{"compound": "Mg4HgZnTe6", "space_group": "#156", "system": "in the Cd4HgZnTe6 lattice", "method": "r2SCAN meta-GGA", "remark": "without LO-TO splitting", "maximum zone-center phonon frequency (no LO-TO splitting) [cm-1]": 271}
{"compound": "CaPbSO6", "space_group": "#149", "method": "DFT (PBEsol)", "G_Hill [GPa]": 45.89, "Young's modulus (Voigt–Reuss–Hill average) [GPa]": 120.2, "C11 [GPa]": 233.8, "C12 [GPa]": 134.8, "C13 [GPa]": 47.04}
{"compound": "CuAu-type CuGaSe2", "experiment": "CuGaSe2 (I-42d): formation enthalpy -316.6 kJ/mol", "method": "DFT (PBEsol)", "heat of formation [eV atom⁻¹]": -0.5}
{"compound": "KGaSbH", "space_group": "#160", "method": "r2SCAN meta-GGA", "volume per atom [Å3/atom]": 26}
{"compound": "Li2CdSnS3Se", "space_group": "#8", "method": "DFT (PBEsol)", "Debye temperature derived from elastic moduli [K]": 234.9}
{"compound": "ZrScInAl", "space_group": "#139", "method": "WC", "DOS near EF (about ±0.2 eV) [states/eV per atom]": 0.864}
{"compound": "Pb3Sn2S2Se3", "space_group": "#160", "system": "biaxial ε∥ = -0.5%, (11-20) plane", "method": "DFT (PBEsol)", "lowest zone-center optical phonon frequency (negative if imaginary) [cm-1]": 35.01}
{"compound": "Ti3In2Al", "space_group": "#123", "method": "r2SCAN meta-GGA", "DOS near EF (about ±0.2 eV) [states/eV per atom]": 0.810, "directionally averaged bare plasma frequency [eV]": 3.951, "in-plane Drude plasma frequency [eV]": 4.590, "bulk resistivity × MFP, directional mean [10⁻¹⁶ Ω m²]": 12.71, "basal-plane ρλ [10⁻¹⁶ Ω m²]": 9.416, "c-axis resistivity–mean free path product [10⁻¹⁶ Ω m²]": 42.30}
{"compound": "TiTa2V3N6", "space_group": "#156", "method": "optPBE-vdW", "DOS near EF (about ±0.4 eV) [states/eV per atom]": 0.370}
{"compound": "Rb2MgHgF6", "space_group": "#225", "method": "DFT-LDA", "theoretical bandgap [eV]": 3.2}
{"compound": "In2Sn2BiSb", "space_group": "#115", "method": "DFT-LDA", "DOS near EF (about ±0.4 eV) [states/eV per atom]": 0.467}
{"compound": "WCoAl5", "space_group": "#123", "method": "DFT (PBEsol)", "volume per atom [Å3/atom]": 15}
{"compound": "CsLiOsO4", "space_group": "#82", "method": "DFT (PBEsol)", "lowest zone-center optical phonon frequency (negative if imaginary) [cm-1]": 64.12}
{"compound": "HfTi2Fe6Sn3", "space_group": "#71", "method": "DFT (PBEsol)", "volume per atom [Å3/atom]": 14}
{"compound": "ScMoN3", "space_group": "Cmcm", "method": "r2SCAN meta-GGA", "heat of formation [eV atom⁻¹]": -1.0}
{"compound": "InSbS", "space_group": "#11", "method": "DFT (PBEsol)", "isotropic aggregate VS [km s⁻¹]": 1.842, "Debye temperature derived from elastic moduli [K]": 204.0}
{"compound": "Sn2GeSTe2", "space_group": "#156", "method": "PET-MAD-S 1.6 (machine-learned potential)", "lowest zone-center optical phonon frequency (negative if imaginary) [cm-1]": 41.66, "isotropic average of the lattice thermal conductivity tensor at 300 K [W/(m·K)]": 0.954, "κL perpendicular to c at 300 K [W/(m·K)]": 1.129, "c-axis κ_lat at 300 K [W/(m·K)]": 0.604, "lattice thermal conductivity (κxx + κyy + κzz)/3 at 300 K with one isotope per element [W/(m·K)]": 0.957}
{"compound": "PdNb2Se6", "space_group": "C2/m", "method": "optB88-vdW", "volume per atom [Å3/atom]": 23}
{"compound": "SrGaSi", "space_group": "#187", "method": "WC", "DOS near EF (about ±0.2 eV) [states/eV per atom]": 0.385, "average band velocity magnitude at EF [10⁵ m/s]": 6.132, "directionally averaged bare plasma frequency [eV]": 4.264, "in-plane Drude plasma frequency [eV]": 4.750, "c-axis unscreened plasma energy [eV]": 3.069, "bulk resistivity × MFP, directional mean [10⁻¹⁶ Ω m²]": 18.95}
{"compound": "BaCuGa3", "space_group": "I4mm", "method": "PET-OMat-S (machine-learned potential)", "G_Hill [GPa]": 27.49, "Young's modulus (Voigt–Reuss–Hill average) [GPa]": 69.72, "C11 [GPa]": 87.00, "C12 [GPa]": 24.58, "C13 [GPa]": 38.10, "C33 [GPa]": 74.91}
{"compound": "Ag2CdSiS2Se2", "space_group": "#42", "method": "PET-OMat-S (machine-learned potential)", "remark": "without LO-TO splitting", "maximum zone-center phonon frequency (no LO-TO splitting) [cm-1]": 446}
{"compound": "MnNi2", "space_group": "C2/m", "method": "SevenNet-0 (machine-learned potential)", "remark": "not the ground state", "lowest zone-center optical phonon frequency (negative if imaginary) [cm-1]": 115.0}
{"compound": "Re3Si4", "space_group": "I4/mmm", "system": "at 16 GPa", "method": "PET-MAD-S 1.6 (machine-learned potential)", "volume per atom [Å3/atom]": 12}
{"compound": "Al3PAs2", "space_group": "P3m1", "system": "+1.6% biaxial strain in the (0001) plane", "method": "DFT-LDA", "volume per atom [Å3/atom]": 22}
{"compound": "InGa3Al2N6", "space_group": "#115", "method": "PET-OMAD-S (machine-learned potential)", "remark": "without LO-TO splitting", "maximum zone-center phonon frequency (no LO-TO splitting) [cm-1]": 756}
{"compound": "LiGaTe2", "space_group": "R-3m", "method": "HSE06 hybrid DFT", "volume per atom [Å3/atom]": 25}
{"compound": "Ni2Si", "space_group": "#225", "system": "in the Ir2Si lattice", "method": "LAK", "DOS near EF (about ±0.2 eV) [states/eV per atom]": 0.498, "average band velocity magnitude at EF [10⁵ m/s]": 5.709, "spin polarization near the Fermi level [%]": 37.06, "highest spin magnetic moment among all atomic sites [μ_B]": 0.251}
{"compound": "Ni3Sb", "space_group": "#221", "experiment": "Ni3Sb (Pmmn): volume 13.02 Å³/atom (diffraction)", "method": "BEEF-vdW", "volume per atom [Å3/atom]": 13}
{"compound": "Ti4In3", "space_group": "#191", "method": "DFT (PBEsol)", "DOS near EF (about ±0.2 eV) [states/eV per atom]": 0.537, "G_Hill [GPa]": 73.90, "Young's modulus (Voigt–Reuss–Hill average) [GPa]": 180.6, "C11 [GPa]": 206.7, "C12 [GPa]": 58.91, "C13 [GPa]": 57.93}
{"compound": "Pb2Cd2S3Te", "space_group": "#6", "method": "HSE06 hybrid DFT", "theoretical smallest valence-to-conduction band gap at the same k-point [eV]": 2.062, "hole effective mass (harmonic mean over directions) [m0]": 0.627}
{"compound": "Mo2PtNi", "space_group": "#47", "method": "DFT-LDA", "isotropic aggregate VS [km s⁻¹]": 2.993, "Debye temperature derived from elastic moduli [K]": 418.3}
{"compound": "Ta2NbIn", "space_group": "#123", "method": "HSE12", "theoretical bandgap [eV]": 0.0}